Computed values

cubic Mg-Ti-Pt-Ir compound MgTiPtIr (space group F-43m) by HSE -> calculated band-gap energy 0.00 eV
tetragonal Sr-Mg-Ag compound Sr3MgAg2 (space group P4/mmm) by GGA-PBEsol -> calculated band-gap energy 0.00 eV
tetragonal Cl4KO2RbRu (space group I-4m2) by HSE -> calculated band-gap energy 3.17 eV
tetragonal trivanadium silicide (space group P4/mmm) by PBEsol+DMFT -> calculated band-gap energy 0.00 eV; vs experiment: V3Si (Pm-3n): band gap = 0 eV (a metal, no gap)
monoclinic Br4Cl2Rb2Zr (space group C2/m) by HSE -> calculated band-gap energy 4.05 eV
cubic Cd-Pd-Ni-In compound CdPdNiIn (space group F-43m), at the lattice parameters of MgPdNiIn by r²SCAN -> calculated band-gap energy 0.00 eV
rhombohedral Bi2Se2Te (space group R3m) by HSE06+D3(BJ) -> calculated band-gap energy 0.49 eV; vs experiment: Bi2Se2Te (alloy, R-3m): band gap = 0.25 eV (ARPES at 10-80 K)
trigonal ordered In0.5Al0.5Sb (space group P3m1), (11-20) in-plane biaxial strain of +3% by optB86b-vdW -> calculated band-gap energy 0.00 eV